First-principles data

Calculations on NbInO₄ (space group I4̄m2, tetragonal) (at 15 GPa) with PBEsol yield a theoretical density of 5.876 g/cm^3, an avg. NN distance r_NN of 1.961 Å and a closest interatomic contact involving indium of 2.023 Å.
With PBE+U, we obtain for VCoTl₂F₇ (space group Imma, orthorhombic) a unit cell dimension a of 7.814 Å, a unit-cell edge length b of 10.86 Å and a unit-cell parameter c of 8.473 Å.
Calculations on AlScN₂ (space group P4/mmm, tetragonal) ((100)-plane biaxial strain: +3%) with HSE06 yield a theoretical energy gap of 1.8 eV.
With PBE, we obtain for Fe₃Mn (space group P4/mmm, tetragonal) ((110)-plane biaxial strain: +2%) a unit cell dimension a of 4.016 Å, a unit-cell parameter c of 2.858 Å, a theoretical density of 8.021 g/cm^3, an avg. NN distance r_NN of 2.465 Å, a shortest Fe–neighbor distance in the first coordination shell of 2.465 Å and a maximum distance from Fe to its first-shell neighbors of 2.465 Å.
Calculations on HfSiC₂ (space group P3m1, trigonal) with AM05 yield a mean atomic volume of 13 A^3/atom.
Calculations on In₃AlAs₄ (space group P4̄3m, cubic) with PBEsol (remark: without LO-TO splitting) yield a highest Γ-point phonon frequency of 328 cm⁻¹.
With PET-OMat-S (machine-learned potential), we obtain for cubic perovskite HfSrO₃ (at 5 GPa) (remark: without LO-TO splitting) a highest Γ-point phonon frequency of 604 cm⁻¹.
With GLLB-SC, we obtain for GaAl₂In₃P₃As₃ (space group Cm, monoclinic) ([001] axis strained uniaxially by -2%) a theoretical energy gap of 2.0 eV.
With PBEsol, we obtain for K2NaCl3 (space group P-3m1) (+2.4% biaxial strain in the (0001) plane, other dimensions held) a theoretical energy gap of 4.6 eV.
With PBE+D3(BJ), we obtain for GaLiSSe (space group P3m1, trigonal) ((0001)-plane biaxial strain: -2%) a theoretical energy gap of 0.0 eV.
With PET-MAD-S 1.6 (machine-learned potential), we obtain for TiSnO₂Se (space group Pmm2, orthorhombic) (at 20 GPa) a mean atomic volume of 14 A^3/atom.
Calculations on orthorhombic MnLiO₂ ((010)-plane biaxial strain: +0.5%) with r2SCAN yield a magnetic moment of 0.0 μB per atom.
With GFN1-xTB (tight binding), we obtain for SnGe (space group P63mc) (-1.6% uniaxial strain along [11-20]) a mean atomic volume of 28 A^3/atom.
Calculations on ScInN2 (space group R-3m) with PBEsol yield a mean atomic volume of 12 A^3/atom.
With rSCAN, we obtain for rock-salt PbTe a longitudinal acoustic velocity (polycrystalline average) of 3.108 km s⁻¹, an aggregate shear-wave velocity V_S of 1.819 km s⁻¹ and a Debye temperature from elastic constants of 183.8 K. Experimentally, it has a longitudinal speed of sound of 2910 m/s (rock-salt, ultrasonic), a transverse speed of sound of 1610 m/s (300 K, ultrasonic pulse-echo) and a Debye temperature of 125 K (cubic, single crystal).
With PET-OMAD-S (machine-learned potential), we obtain for TiNbC2 (space group P4/mmm) a mean atomic volume of 10 A^3/atom.
Calculations on Ga3AlO6 (space group Cm) (-1.5% biaxial strain in the (010) plane) with GFN1-xTB (tight binding) yield a mean atomic volume of 11 A^3/atom.
With AM05, we obtain for HfTi5C3N3 (space group Cm) (+1.2% biaxial strain in the (100) plane) an average DOS within approximately ±0.4 eV of the Fermi level of 0.317 states/eV per atom.
With PBE+D3(BJ), we obtain for Nb₂SeTe₃ (space group P3m1, trigonal) a theoretical density of 7.313 g/cm^3, an avg. NN distance r_NN of 2.725 Å, a unit cell dimension a of 3.565 Å, a unit-cell parameter c of 13.36 Å and a ⟨d⟩ from the Nb site to its 6 NNs of 2.742 Å.
Calculations on NbTaLi₂O₆ (space group R3, rhombohedral) ((0001)-plane biaxial strain: +1%) with PBEsol (remark: doubtful) yield a CBM effective mass of 1.21 m0.
Calculations on SrCaFeBiO6 (space group F-43m) with PBE (remark: doubtful: it includes the strain energy of another functional's geometry) yield a formation energy from the elements of -1.8 eV per atom.
With PBE, we obtain for Pb2HfRuO6 (space group I4/m) (+2.4% biaxial strain in the (110) plane, other dimensions held) a magnetic moment of 0.2 μB per atom.
Calculations on HfVN2 (space group P-6m2) with PET-OMat-S (machine-learned potential) (remark: without LO-TO splitting) yield a highest Γ-point phonon frequency of 651 cm⁻¹.
With r2SCAN, we obtain for Al₃PAs₂ (space group Imm2, orthorhombic) a theoretical energy gap of 1.8 eV.
With PBEsol, we obtain for natisite-type TiLi₂SiO₅ a lowest Γ-point phonon frequency excluding acoustic modes (imaginary reported as negative) of -34.49 cm⁻¹, a mean electronic dielectric constant ε_∞ of 3.596, a long-wavelength index of refraction (isotropic average) of 1.896 and an optical anisotropy Δn (n_e − n_o) of -0.062.
With PBEsol, we obtain for ZnPbI₄ (space group P3m1, trigonal) ((0001)-plane biaxial strain: +2.4%) a CBM effective mass of 0.50 m0.
With GW (G0W0@PBE), we obtain for HfSiZr₂O₈ (space group I4̄2m, tetragonal) a theoretical energy gap of 5.8 eV.
Calculations on Hg₂SeTe (space group R3m, rhombohedral) with RPBE yield a theoretical energy gap of 0.0 eV.
Calculations on BaSe₃ (space group P4̄2₁m, tetragonal) ((001)-plane biaxial strain: +2.25%) with HSE06@PBE yield a theoretical energy gap of 1.8 eV. When unstrained BaSe3 (P-421m) is measured, the band gap is 1.6 eV (powder, optical absorption edge).
With HSE06, we obtain for a sheet of WMoTe4 a valence band maximum below the vacuum level of 5.1 eV.
Calculations on WZrO₅ (space group I4mm, tetragonal) with PBEsol yield a formation energy from the elements of -2.6 eV per atom.
Calculations on SrCsBr₃ (space group Cm, monoclinic) with PBEsol yield a theoretical density of 3.688 g/cm^3, an avg. NN distance r_NN of 3.121 Å, a unit cell dimension a of 8.372 Å, a unit-cell edge length b of 8.347 Å, a unit-cell parameter c of 5.932 Å and a conventional-cell β of 90.84 °.